Computed values

Calculations on trigonal Al1 As1 In3 P3 (#156) (biaxial ε∥ = -2.25%, (0001) plane) with r2SCAN meta-GGA yield a hole eff. mass (directional harmonic avg.) of 0.226 m_0, a strain energy of 12.47 meV atom⁻¹ and a direction-averaged in-plane stress σip (positive for tension) of -3.636 GPa.

Calculations on cubic Al1 Cr6 P1 (#200) with HSE06 hybrid DFT yield a density of states within about 0.2 eV of the Fermi energy of 0.474 states/eV per atom, a VRH shear modulus G of 161.3 GPa, a polycrystalline Young's modulus (Hill) of 403.9 GPa, a second-order elastic constant C11 of 530.9 GPa, a second-order elastic constant C12 of 142.2 GPa and a second-order elastic constant C44 of 142.3 GPa.

In experiments on Pd1 Te1 (P63/mmc), the volume is 21.17 Å³/atom (diffraction). With HSE06 hybrid DFT, we obtain for cubic Pd1 Te1 (#216) an average volume per atom of 27 Å^3/atom.

With r2SCAN meta-GGA, we obtain for orthorhombic Co1 Fe1 Pd2 (#47) a magnetization M of 1.5 Bohr magnetons per atom.

Calculations on monoclinic Br4 K2 Pb1 (#12) with DFT (PBEsol) yield a formation enthalpy of -1.5 eV atom⁻¹.

With HSE06+BSE, we obtain for CdI2-type SiS2 a ground-state direct-exciton binding energy of 0.304 eV.

With WC, we obtain for cubic Sb1 Sc1 (#221) a density of states within about 0.2 eV of the Fermi energy of 1.316 states/eV per atom and a mean magnitude of the group velocity on the Fermi surface of 3.061 10⁵ m/s.

With DFT (PBEsol), we obtain for monoclinic Ag4 Ca3 In2 (#12) (+2.4% uniaxial deformation along [100], cell otherwise fixed) a density of states within about 0.2 eV of the Fermi energy of 0.581 states/eV per atom, a strain energy of 2.757 meV atom⁻¹ and a σ (uniaxial, tension positive) of 1.467 GPa.

With PET-OMat-S (machine-learned potential), we obtain for Ge4SiC5 (R3m) (remark: doubtful: it includes the strain energy of another functional's geometry) a formation enthalpy of 0.8 eV atom⁻¹.

With optPBE-vdW, we obtain for TaW3Ni2 (Cmmm) a density of states within about 0.2 eV of the Fermi energy of 0.697 states/eV per atom.

With EAM (force field), we obtain for monoclinic Ni3 W1 (#11) (remark: doubtful: it relaxed to a cell whose proportions differ from the given one's by over 8%) a lowest zone-centre optic mode frequency (negative when imaginary) of 66.52 cm^-1.

Calculations on tetragonal Co2 Pt1 Si2 Ti1 (#115) with DFT (PBEsol) yield a density of states within about 0.2 eV of the Fermi energy of 1.106 states/eV per atom.

Calculations on tetragonal Bi3 K1 Mg4 (#123) with r2SCAN meta-GGA yield a cell parameter a of 4.763 angstrom, a c of 11.27 angstrom, a crystallographic density Dx of 4.958 g cm⁻³ and a mean NN distance of 3.046 angstrom.

Calculations on hexagonal Cd1 Hf1 O6 Sc2 (#187) with HSE06 hybrid DFT yield a density of states within about 0.2 eV of the Fermi energy of 0.057 states/eV per atom.

Calculations on tetragonal Mo5 Ta3 (#123) with DFT (PBEsol) yield a density of states within about 0.2 eV of the Fermi energy of 0.486 states/eV per atom.

With r2SCAN meta-GGA, we obtain for orthorhombic Ag1 C2 N3 (#62) (biaxial ε∥ = +3%, (001) plane) an average electron effective mass of 0.70 m_0.

Calculations on monoclinic Ge3 Mo4 Si1 Zr4 (#6) with BLYP (remark: doubtful: it includes the strain energy of another functional's geometry) yield a formation enthalpy of -0.5 eV atom⁻¹.

With rev-vdW-DF2, we obtain for rhombohedral Br2 S1 Sn2 (#166) a hole eff. mass (directional harmonic avg.) of 0.361 m_0, a VRH shear modulus G of 11.85 GPa, a polycrystalline Young's modulus (Hill) of 30.44 GPa, a second-order elastic constant C11 of 49.35 GPa and a second-order elastic constant C12 of 15.91 GPa.

Calculations on C4H8N2O2Se (P-1) (+1% biaxial strain in the (010) plane, other dimensions held) with PBEsol+D3(BJ) (remark: doubtful: the cell may not be fully relaxed) yield a hole eff. mass (directional harmonic avg.) of 4.517 m_0.

With r2SCAN meta-GGA, we obtain for hexagonal Al6 Cu1 Sb2 (#189) (remark: doubtful) a density of states within about 0.2 eV of the Fermi energy of 0.395 states/eV per atom.

With DFT-LDA, we obtain for CoAg2Cu2 (I4/mmm) (+1% biaxial strain in the (001) plane) (remark: doubtful) a magneto-crystalline anisotropy energy per atom (positive values indicate an easy axis) of 0.050 meV atom⁻¹ and a magnetocrystalline anisotropy constant K (K > 0 for an easy axis) of 0.619 MJ/m³.

With r2SCAN meta-GGA, we obtain for triclinic O12 S1 Se4 Ti1 (#2) (remark: doubtful) an average electron effective mass of 1.23 m_0.

With SevenNet-l3i5 (machine-learned potential), we obtain for tetragonal Al4 Co3 (#139) a second-order elastic constant C44 of 95.80 GPa, a Poisson's ratio νH in the Hill approximation of 0.383, a longitudinal sound speed in the polycrystalline material of 6.503 km s⁻¹, a polycrystalline transverse sound velocity of 2.834 km s⁻¹ and an elastic Debye temperature θD of 411.0 K.

With rVV10, we obtain for monoclinic Hf5 Pb1 Se8 (#12) a density of states within about 0.4 eV of the Fermi energy of 0.490 states/eV per atom.

Calculations on tetragonal Co3 Y1 Zr2 (#123) with MACE-MPA-0 (machine-learned potential) yield a lowest zone-centre optic mode frequency (negative when imaginary) of 58.24 cm^-1.

With rev-vdW-DF2, we obtain for Pd2SiS6 (C2/m) an onset of the high-absorption region (α ≥ 10/μm) of 1.117 eV, a reflectivity R(λ = 589 nm) of 54.27 %, an index of refraction n for 589 nm light of 4.204, an absorption index k at 589 nm of 3.114, an index of refraction n for 193 nm light of 2.239 and an absorption index k at 193 nm of 1.405.

Calculations on trigonal Al5 As5 In1 Sb1 (#156) with HSE06 hybrid DFT yield a computed direct gap Eg,dir of 1.280 eV and a hole eff. mass (directional harmonic avg.) of 0.277 m_0.

Calculations on monoclinic Al1 As2 Ba4 In1 Sn2 (#6) with TASK yield a computed direct gap Eg,dir of 0.909 eV.

With HSE06 hybrid DFT, we obtain for trigonal N2 O1 Ti2 (#164) a lowest zone-centre optic mode frequency (negative when imaginary) of 127.8 cm^-1.

In the lab, WAl2 (P6422) shows a = 4.742, c = 6.606 Å (X-ray diffraction). With r2SCAN meta-GGA, we obtain for C40 WAl2 a cell parameter a of 4.832 angstrom, a c of 6.753 angstrom, a crystallographic density Dx of 8.674 g cm⁻³, a mean NN distance of 2.644 angstrom, a shortest bond length from Al to its first coordination sphere of 2.644 angstrom and a first-shell Al bond distance (max.) of 2.819 angstrom.

With GLLB-SC, we obtain for alpha-SnSe (Pnma) an average electron effective mass of 0.22 m_0.

With r2SCAN meta-GGA, we obtain for tetragonal Ni2 Rh1 W1 (#123) an average volume per atom of 13 Å^3/atom.